compound, space group, case, method, remark, V/N [Å3/atom], experimental value
TiZrHfSSe5, "P1, No. 1", -, rVV10, -, 24.4, -
stannite Cu2CdSnSe4, I-42m, -, r2SCAN meta-GGA, -, 24.5, volume = 24.26 Å³/atom (diffraction)
ilmenite TiNiO3, "R-3, No. 148", uniaxial strain ε = +3% along [1-100], rigid-ion Morse (force field), not the ground state, 10.5, unstrained TiNiO3 (R-3): volume = 10.11 Å³/atom (diffraction)
Ag2BaSi2, "I4/mmm, No. 139", -, r2SCAN-L, -, 22.0, -